compound, symmetry, case, functional, remark, result, observed
Al2TeSe, -, "sheet, -1% biaxial strain in its plane", PBE0@PBE, doubtful, IP 6.20 eV, -
CrF2O3Ti, Cmcm, -, PBE+U, -, maximum local spin moment 2.550 Bohr magnetons, -
As3BiCu4S4, Pm, "(001) in-plane biaxial strain of +1.6%, no out-of-plane cell relaxation", SevenNet-l3i5 (machine-learned potential), -, "energy relative to the unstrained structure 4.142 meV/atom; average in-plane normal stress (+ tensile, − compressive) 1.929 GPa", -
LiBiTeO6, Imma, +0.5% biaxial strain in the (001) plane, r2SCAN, -, effective mass of electrons 0.37 m_0, -
LaNbO4, P-4m2, -, r2SCAN, -, formation energy from the elements -3.12 eV per atom, -
AlGa5P6, Cm, (001) in-plane biaxial strain of +1%, GLLB-SC, -, hole conductivity effective mass (directional harmonic mean) 0.262 m_0, -
Al4As3P, P3m1, -, HSE06@PBE, -, calculated direct band gap 2.549 eV, -
wurtzite MgO, -, -, PBE, -, mean atomic volume 12.4 Å3/atom, "MgO (Fm-3m): volume = 9.28 Å³/atom (77 K, diffraction)"
BePt2Si, Fm-3m, -, PBE, -, formation energy from the elements -0.45 eV per atom, -
SSeZr, P3m1, fixed SnSSe cell, PBE+D3(BJ), -, lowest optical phonon frequency at Γ (imaginary shown as negative) 112.7 cm^-1, -
GaAl6Sb7, I-4m2, "+1% biaxial strain in the (001) plane, other dimensions held", PBE, -, effective mass of electrons 0.12 m_0, -
CdP2S6Zn, -, "2D slab, under an in-plane biaxial strain of +2%", GLLB-SC, -, effective mass of electrons 0.28 m_0, -
PbFe2TiO6, R3, +0.5% biaxial strain in the (0001) plane, PBE+U, -, maximum local spin moment 4.114 Bohr magnetons, -
InTaCl8, P2, -, PBE+D3(BJ), doubtful, effective mass of electrons 2.18 m_0, -
C6Os2Rb, Fd-3m, -, PBEsol, -, D(E) averaged from about 0.4 eV below to about 0.4 eV above E_F 0.358 states/eV per atom, -
CaCdF4, P4/mmm, -, LDA, -, mean atomic volume 12.8 Å3/atom, -
CoNi2Si4Zr, Pm, -, PBEsol, -, theoretical density 6.064 g/cc; mean NN distance 2.319 Å; unit cell dimension a 5.305 Å; cell length b 3.656 Å; lattice parameter c 5.483 Å; β angle of the conventional unit cell 102.0 °, -
AgI2In, -, "2D slab, +1.6% uniaxial strain along the shortest lattice vector, other dimensions fixed", PBE, -, mean NN distance 2.956 Å; thickness excluding van der Waals radii 5.359 Å; shortest center-to-vertex distance in the Ag coordination polyhedron 2.867 Å; maximum first-shell bond length around silver 3.131 Å, -
hexagonal Laves phase Fe2Hf, -, under an applied pressure of 5 GPa, PBE, -, ΔV/V -2.929 %, -
zincblende AlN, -, (111) in-plane biaxial strain of -1%, PBE+D3(BJ)-ATM, without LO-TO splitting, top zone-centre optical mode 671 cm^-1, "AlN (F-43m): highest zone-centre phonon = 646 cm⁻¹ (film, infrared spectroscopic ellipsometry)"
HfO8Zr3, Pmm2, (010) in-plane biaxial strain of +0.5%, PBE, -, maximum first-shell bond length around hafnium 2.073 Å; lattice strain Δd/d_0 of the (010) planes -0.394 %, -
Al2O3, R-3, -, r2SCAN, doubtful: it includes the strain energy of another functional's geometry, total energy with respect to the C2/m structure 58.29 meV/atom, -
hexagonal MoP, -, under an applied pressure of 5 GPa, PBEsol, -, mean atomic volume 13.9 Å3/atom, MoP (P-6m2) at ambient pressure: volume = 14.35 Å³/atom (diffraction)
AuCo3, Pm-3m, -, EAM (force field), -, mean atomic volume 12.6 Å3/atom, -